Simulation summary

cubic perovskite lead metastannate in #221 was studied in DFT (PBE), where its lowest optical phonon at the zone centre (negative if imaginary) equals -111.0 cm⁻¹ and its mean electronic relative permittivity equals 6.253.

KLaHfTiO6 in F-43m (at 4 GPa) was studied in r2SCAN meta-GGA (remark: doubtful), where its electron effective mass equals 0.65 electron masses.

Within BLYP, intermetallic LiIrAu in #74 (-2.4% [100] uniaxial strain) is found to have a density of states within about 0.2 eV of the Fermi level of 0.357 states/eV per atom.

Within DFT-LDA, Rb$_2$O$_6$IBr in #160 (+1.5% (10-10) biaxial strain) is found to have a volume of 17 Å³ per atom.

Within DFT (PBE), InBe$_2$N$_2$Cl in #187 (using the Be$_2$YN$_2$Cl cell parameters) (remark: doubtful) is found to have a hole mass (harmonic mean over directions) of 0.922 m_e.

Within DFT (PBEsol), NbWMo2 in Pm (+1.5% biaxial strain in the (001) plane) is found to have a density of states within about 0.2 eV of the Fermi level of 0.440 states/eV per atom.

the chromium aluminum chloride CrAlCl$_6$ in #146 was studied in rev-vdW-DF2, where its volume equals 22 Å³ per atom.

As measured, Ag2Te (monoclinic beta-Ag2Te, P21/c) has a bulk modulus of 66.48 GPa (powder, 300 K, high-pressure XRD). Ag$_2$Te (silver telluride) in #139 was studied in r2SCAN meta-GGA, where its bulk modulus equals 55 GPa.

In experiments on unstrained WMoS4 (alloy, P63/mmc), the band gap is 1.4 eV (photoluminescence at ambient conditions). Within GW (G0W0@PBE), the tungsten molybdenum sulfide WMoS$_4$ in #187 (+3% (0001) biaxial strain) is found to have a calculated band gap of 0.9 eV.

intermetallic ScCoGa$_5$ in #123 was studied in DFT (PBE), where its volume equals 16 Å³ per atom.

In$_2$PF in #129 was studied in SevenNet-l3i5 (machine-learned potential) (remark: without LO-TO splitting), where its highest zone-center phonon equals 238 cm⁻¹.

intermetallic ErZn$_5$ in #191 (-1.5% [0001] uniaxial strain) was studied in DFT (PBEsol) (remark: doubtful), where its density of states within about 0.2 eV of the Fermi level equals 2.961 states/eV per atom.

Within DFT (PBEsol), MoTiCN in #8 (-2.4% (001) biaxial strain) is found to have a longest distance from C to its first shell of neighbours of 2.125 Å and a strain normal to the (001) plane of 1.344 %.

hexagonal FeInO$_3$ was studied in DFT (PBE), where its formation energy equals -1.4 eV per atom.

W6Mn6C in Fd-3m was studied in DFT (PBE), where its magnetic moment equals 0.0 μB per atom.

Within RPBE, zinc-blende InP in F-43m (+3% biaxial strain in the (001) plane, other dimensions held) is found to have an energy relative to the unstrained cell of 17.20 meV/atom and a mean in-plane stress, positive in tension of 3.157 GPa.

Experimentally, unstrained CuI (γ, zincblende, F-43m) has a band gap of 3.12 eV (0 K, direct). tetragonal copper iodide (+2% strain along [110], no Poisson relaxation) was studied in PBE+D3(BJ), where its calculated smallest direct gap equals 1.481 eV.

Within DFT (PBEsol), the beryllium magnesium zinc oxide Be$_2$MgZn$_2$O$_5$ in #8 (+1.5% (001) biaxial strain) is found to have a volume of 10 Å³ per atom.

CoPd3Ni2Si3 in I-4m2 (at 6 GPa) was studied in DFT-LDA, where its density of states within about 0.2 eV of the Fermi level equals 0.643 states/eV per atom.

Within DFT (PBE), wurtzite InAs in P63mc is found to have a lowest optical phonon at the zone centre (negative if imaginary) of 38.10 cm⁻¹.

CsCl-type ZrCu was studied in DFT (PBEsol), where its formation energy equals -0.1 eV per atom.

When unstrained ZnTe (cubic, F-43m) is measured, the static permittivity is 10.4 (300 K). Within DFT (PBE), ZnTe (zinc telluride) in #216 (-2% (110) biaxial strain) (remark: doubtful) is found to have a static dielectric constant of 12.

AlGa$_3$P$_2$As$_2$ in #25 (+1% [001] uniaxial strain) was studied in DFT (PBE), where its calculated smallest direct gap equals 1.049 eV.

Experimentally, SrCoO3 (Pm-3m) has a net moment of 0.5 μB/atom (on a bulk sample). Within DFT (PBE), perovskite strontium cobaltite is found to have a magnetic moment of 0.5 μB per atom.

B1 chromium nitride was studied in PET-OMat-S (machine-learned potential) (remark: not the ground state), where its longitudinal speed of sound in a polycrystal equals 7.830 km/s, its transverse speed of sound in a polycrystal equals 4.672 km/s and its elastic Debye temperature equals 745.9 K.

Fe3Ni in Pm-3m (on the lattice of Fe3Pt) was studied in DFT (PBEsol) (remark: doubtful), where its mean Fermi velocity equals 2.487 10⁵ m/s.

Within DFT (PBE), GaB5P6 in P31m is found to have a volume of 13 Å³ per atom.

Within PET-MAD-S 1.6 (machine-learned potential), the zirconium tantalum carbide ZrTa$_2$C$_3$ in #15 is found to have an energy relative to the Immm order of 1.124 meV/atom.

In the lab, unstrained TlInS2 (monoclinic layered, C2/c) shows a smallest direct gap of 2.28 eV (300 K, optical measurements). Within MS2, TlInS$_2$ (thallium indium disulfide) in #140 (using the TlInSe$_2$ cell parameters) is found to have a calculated smallest direct gap of 1.174 eV.

Measurements on unstrained MoP (P-6m2) find a highest zone-centre phonon of 409 cm⁻¹ (single crystal, Raman at room temperature). Within DFT (PBEsol), hexagonal molybdenum phosphide (-2% [11-20] uniaxial strain) (remark: without LO-TO splitting) is found to have a highest zone-center phonon of 418 cm⁻¹.

B6N5P in Cm (-2% biaxial strain in the (010) plane) was studied in DFT (PBEsol), where its hole mass (harmonic mean over directions) equals 0.345 m_e, its energy relative to the unstrained cell equals 15.18 meV/atom and its mean in-plane stress, positive in tension equals -18.23 GPa.

Within PBE+D3(BJ), MgB$_2$Cl$_8$ in #164 (using the MgB$_2$Br$_8$ cell parameters) is found to have a mean distance to the nearest neighbour of 1.933 Å and a mean distance from the Cl site to its first shell of neighbours of 1.884 Å.